Computed values

We ran r2SCAN+rVV10 on Cs₃Tm₂YS₆ in C2/m, monoclinic and found that its conduction-band density-of-states effective mass is 1.1 m_0, its effective density of states in the conduction band at room temperature is 3.1e+19 cm^-3, its splitting between the lowest and second-lowest conduction bands is 0.60 eV, its effective mass (holes) is 0.98 m_0, its mdh* is 1.9 m_0 and its NV (300 K) is 6.6e+19 cm^-3.
When Rb₆BrCl₅ in C2/m, monoclinic is calculated with r2SCAN+rVV10, the conduction-band density-of-states effective mass is 0.42 m_0, the effective density of states in the conduction band at room temperature is 6.8e+18 cm^-3, the splitting between the lowest and second-lowest conduction bands is 1.79 eV, the effective mass (holes) is 12 m_0, the mdh* is 14 m_0 and the NV (300 K) is 1.3e+21 cm^-3.
When AgInF₆ in R3̄, rhombohedral is calculated with r²SCAN, the conduction-band density-of-states effective mass is 19 m_0, the effective density of states in the conduction band at room temperature is 2e+21 cm^-3, the CB1–CB2 separation within the CBM spin channel is 0.06 eV, the effective mass (holes) is 21 m_0, the mdh* is 22 m_0 and the NV (300 K) is 2.7e+21 cm^-3.
When BaWS4 in P21/c is calculated with r2SCAN+rVV10, the conduction-band density-of-states effective mass is 2.7 m_0, the effective density of states in the conduction band at room temperature is 1.1e+20 cm^-3, the splitting between the lowest and second-lowest conduction bands is 0.01 eV, the effective mass (holes) is 1.7 m_0, the mdh* is 1.9 m_0 and the NV (300 K) is 6.6e+19 cm^-3.
When Ba₇AgGa₅Se₁₅ in P31c, trigonal is calculated with r2SCAN+rVV10, the conduction-band density-of-states effective mass is 0.30 m_0, the effective density of states in the conduction band at room temperature is 4e+18 cm^-3, the splitting between the lowest and second-lowest conduction bands is 0.19 eV, the effective mass (holes) is 2.5 m_0, the mdh* is 3.5 m_0 and the NV (300 K) is 1.6e+20 cm^-3.
When W₂MoSe₂S₄ in P3m1, trigonal is calculated with r2SCAN+rVV10, the conduction-band density-of-states effective mass is 1.5 m_0, the effective density of states in the conduction band at room temperature is 4.6e+19 cm^-3, the splitting between the lowest and second-lowest conduction bands is 0.33 eV, the effective mass (holes) is 0.79 m_0, the mdh* is 1.8 m_0 and the NV (300 K) is 5.9e+19 cm^-3.
When C₄H₈AgNO₃S₂ in P2₁/c, monoclinic is calculated with r2SCAN+rVV10, the conduction-band density-of-states effective mass is 2.8 m_0, the effective density of states in the conduction band at room temperature is 1.2e+20 cm^-3, the splitting between the lowest and second-lowest conduction bands is 0.00 eV, the effective mass (holes) is 3.1 m_0, the mdh* is 3.5 m_0 and the NV (300 K) is 1.6e+20 cm^-3.
When Cs₂Zr(AsO₄)₂ in P3̄, trigonal is calculated with r²SCAN, the conduction-band density-of-states effective mass is 0.75 m_0, the effective density of states in the conduction band at room temperature is 1.6e+19 cm^-3, the splitting between the lowest and second-lowest conduction bands is 0.43 eV, the effective mass (holes) is 23 m_0, the mdh* is 28 m_0 and the NV (300 K) is 3.7e+21 cm^-3.
When C₁₂H₁₀Li₂O₆ in C2/c, monoclinic is calculated with r2SCAN+rVV10, the conduction-band density-of-states effective mass is 2.5 m_0, the effective density of states in the conduction band at room temperature is 1e+20 cm^-3, the splitting between the lowest and second-lowest conduction bands is 0.13 eV, the effective mass (holes) is 2.8 m_0, the mdh* is 3.4 m_0 and the NV (300 K) is 1.6e+20 cm^-3.
We ran r2SCAN+rVV10 on Ba₂ZnTeSe₅ in Cmc2₁, orthorhombic and found that its conduction-band density-of-states effective mass is 1.1 m_0, its effective density of states in the conduction band at room temperature is 3e+19 cm^-3, its splitting between the lowest and second-lowest conduction bands is 0.46 eV, its effective mass (holes) is 0.95 m_0, its mdh* is 1.0 m_0 and its NV (300 K) is 2.5e+19 cm^-3.
When CaNbF₆ in C2/m, monoclinic is calculated with r²SCAN, the conduction-band density-of-states effective mass is 5.1 m_0, the effective density of states in the conduction band at room temperature is 2.9e+20 cm^-3, the CB1–CB2 separation within the CBM spin channel is 0.00 eV, the energy of the opposite-spin conduction band minimum above the CBM is 0.45 eV, the effective mass (holes) is 25 m_0 and the mdh* is 21 m_0.
When thortveitite-type Ca₂As₂O₇ in C2/m, monoclinic is calculated with r²SCAN, the conduction-band density-of-states effective mass is 0.53 m_0, the effective density of states in the conduction band at room temperature is 9.7e+18 cm^-3, the splitting between the lowest and second-lowest conduction bands is 2.65 eV, the effective mass (holes) is 3.4 m_0, the mdh* is 5.3 m_0 and the NV (300 K) is 3.1e+20 cm^-3.
When Cu₂NiF₈ in P2₁/c, monoclinic is calculated with r2SCAN+U, the conduction-band density-of-states effective mass is 3.8 m_0, the effective density of states in the conduction band at room temperature is 1.9e+20 cm^-3, the CB1–CB2 separation within the CBM spin channel is 0.01 eV, the effective mass (holes) is 4.7 m_0, the mdh* is 7.1 m_0 and the NV (300 K) is 4.8e+20 cm^-3.
We ran r2SCAN+U+rVV10 on K₂CdFeCl₆ in P1̄, triclinic and found that its conduction-band density-of-states effective mass is 1.2 m_0, its effective density of states in the conduction band at room temperature is 3.3e+19 cm^-3, its CB1–CB2 separation within the CBM spin channel is 0.12 eV, its effective mass (holes) is 6.6 m_0, its mdh* is 6.5 m_0 and its NV (300 K) is 4.1e+20 cm^-3.
We ran r²SCAN on MgInTiS4 in Imma and found that its conduction-band density-of-states effective mass is 1.1 m_0, its effective density of states in the conduction band at room temperature is 2.9e+19 cm^-3, its CB1–CB2 separation within the CBM spin channel is 0.01 eV, its effective mass (holes) is 3.7 m_0, its mdh* is 6.0 m_0 and its NV (300 K) is 3.7e+20 cm^-3.
We ran r²SCAN on SrAlO(BO₃) in Pccn, orthorhombic and found that its conduction-band density-of-states effective mass is 0.51 m_0, its effective density of states in the conduction band at room temperature is 9.3e+18 cm^-3, its splitting between the lowest and second-lowest conduction bands is 0.46 eV, its effective mass (holes) is 8.2 m_0, its mdh* is 13 m_0 and its NV (300 K) is 1.1e+21 cm^-3.
When BaCaAsF in P4/nmm, tetragonal is calculated with r2SCAN+rVV10, the conduction-band density-of-states effective mass is 1.5 m_0, the effective density of states in the conduction band at room temperature is 4.7e+19 cm^-3, the splitting between the lowest and second-lowest conduction bands is 0.00 eV, the effective mass (holes) is 4.6 m_0, the mdh* is 9.4 m_0 and the NV (300 K) is 7.3e+20 cm^-3.
When BaMgH3F in Cmcm is calculated with r²SCAN, the conduction-band density-of-states effective mass is 0.50 m_0, the effective density of states in the conduction band at room temperature is 8.9e+18 cm^-3, the splitting between the lowest and second-lowest conduction bands is 1.00 eV, the effective mass (holes) is 0.69 m_0, the mdh* is 0.67 m_0 and the NV (300 K) is 1.4e+19 cm^-3.
When Cs₂MgFe(CN)₆ in Fm3̄m, cubic is calculated with r²SCAN, the conduction-band density-of-states effective mass is 6.8 m_0, the effective density of states in the conduction band at room temperature is 4.4e+20 cm^-3, the splitting between the lowest and second-lowest conduction bands is 0.00 eV, the effective mass (holes) is 3.3 m_0, the mdh* is 13 m_0 and the NV (300 K) is 1.2e+21 cm^-3.
Experimentally, IrSb3 (Im-3) has a hole mass of 0.17 m_e (polycrystal, density-of-states mass from transport data). When skutterudite IrSb₃ is calculated with r²SCAN, the conduction-band density-of-states effective mass is 0.43 m_0, the effective density of states in the conduction band at room temperature is 7e+18 cm^-3, the splitting between the lowest and second-lowest conduction bands is 0.00 eV, the effective mass (holes) is 0.068 m_0, the mdh* is 0.058 m_0 and the NV (300 K) is 3.5e+17 cm^-3.
We ran r²SCAN on LiB₂AsO₆ in R3̄, rhombohedral and found that its conduction-band density-of-states effective mass is 1.1 m_0, its effective density of states in the conduction band at room temperature is 2.9e+19 cm^-3, its splitting between the lowest and second-lowest conduction bands is 3.75 eV, its effective mass (holes) is 2.8 m_0, its mdh* is 8.4 m_0 and its NV (300 K) is 6.1e+20 cm^-3.
When KFeCl3 in Pnma is calculated with r2SCAN+U, the conduction-band density-of-states effective mass is 22 m_0, the effective density of states in the conduction band at room temperature is 2.6e+21 cm^-3, the CB1–CB2 separation within the CBM spin channel is 0.00 eV, the effective mass (holes) is 11 m_0, the mdh* is 12 m_0 and the NV (300 K) is 1.1e+21 cm^-3.
We ran r2SCAN+rVV10 on RbBiCu₂Cl₆ in R3̄, rhombohedral and found that its conduction-band density-of-states effective mass is 1.0 m_0, its effective density of states in the conduction band at room temperature is 2.6e+19 cm^-3, its splitting between the lowest and second-lowest conduction bands is 0.53 eV, its effective mass (holes) is 21 m_0, its mdh* is 29 m_0 and its NV (300 K) is 4e+21 cm^-3.
We ran r2SCAN+U on 2H-CuFeO₂ in P6₃/mmc, hexagonal and found that its conduction-band density-of-states effective mass is 7.4 m_0, its effective density of states in the conduction band at room temperature is 5e+20 cm^-3, its CB1–CB2 separation within the CBM spin channel is 0.00 eV, its effective mass (holes) is 5.0 m_0, its mdh* is 15 m_0 and its NV (300 K) is 1.5e+21 cm^-3.
We ran r2SCAN+rVV10 on olivine-type Li₂ZnI₄ and found that its conduction-band density-of-states effective mass is 1.2 m_0, its effective density of states in the conduction band at room temperature is 3.2e+19 cm^-3, its splitting between the lowest and second-lowest conduction bands is 0.00 eV, its effective mass (holes) is 2.1 m_0, its mdh* is 4.3 m_0 and its NV (300 K) is 2.2e+20 cm^-3.
When TlTbW₂O₈ in C2/c, monoclinic is calculated with r²SCAN, the conduction-band density-of-states effective mass is 3.9 m_0, the effective density of states in the conduction band at room temperature is 1.9e+20 cm^-3, the splitting between the lowest and second-lowest conduction bands is 0.22 eV, the effective mass (holes) is 1.5 m_0, the mdh* is 1.5 m_0 and the NV (300 K) is 4.4e+19 cm^-3.
When KGdS2 in R-3m is calculated with r2SCAN+rVV10, the conduction-band density-of-states effective mass is 1.2 m_0, the effective density of states in the conduction band at room temperature is 3.5e+19 cm^-3, the CB1–CB2 separation within the CBM spin channel is 0.04 eV, the effective mass (holes) is 0.97 m_0, the mdh* is 1.7 m_0 and the NV (300 K) is 5.4e+19 cm^-3.
We ran r²SCAN on BaTi₄N₆ in Cmcm, orthorhombic and found that its conduction-band density-of-states effective mass is 2.0 m_0, its effective density of states in the conduction band at room temperature is 7.1e+19 cm^-3, its splitting between the lowest and second-lowest conduction bands is 0.00 eV, its effective mass (holes) is 1.2 m_0, its mdh* is 2.3 m_0 and its NV (300 K) is 8.9e+19 cm^-3.
We ran r²SCAN on Na4CeY3S8 in R-3m and found that its conduction-band density-of-states effective mass is 0.84 m_0, its effective density of states in the conduction band at room temperature is 1.9e+19 cm^-3, its CB1–CB2 separation within the CBM spin channel is 0.00 eV, its energy of the opposite-spin conduction band minimum above the CBM is 0.04 eV, its mdh* is 19 m_0 and its NV (300 K) is 2e+21 cm^-3.
When C₂₀H₂₀F₄N₈O₁₀ in P1̄, triclinic is calculated with r2SCAN+rVV10, the conduction-band density-of-states effective mass is 6.0 m_0, the effective density of states in the conduction band at room temperature is 3.7e+20 cm^-3, the splitting between the lowest and second-lowest conduction bands is 0.03 eV, the effective mass (holes) is 14 m_0, the mdh* is 8.6 m_0 and the NV (300 K) is 6.3e+20 cm^-3.
When LaMg3P3 in P63/mmc is calculated with r²SCAN, the conduction-band density-of-states effective mass is 1.4 m_0, the effective density of states in the conduction band at room temperature is 4.2e+19 cm^-3, the splitting between the lowest and second-lowest conduction bands is 0.00 eV, the effective mass (holes) is 1.5 m_0, the mdh* is 2.3 m_0 and the NV (300 K) is 8.5e+19 cm^-3.
When BaTiOF4 in Pbcm is calculated with r²SCAN, the conduction-band density-of-states effective mass is 13 m_0, the effective density of states in the conduction band at room temperature is 1.2e+21 cm^-3, the splitting between the lowest and second-lowest conduction bands is 0.00 eV, the effective mass (holes) is 2.7 m_0, the mdh* is 6.8 m_0 and the NV (300 K) is 4.5e+20 cm^-3.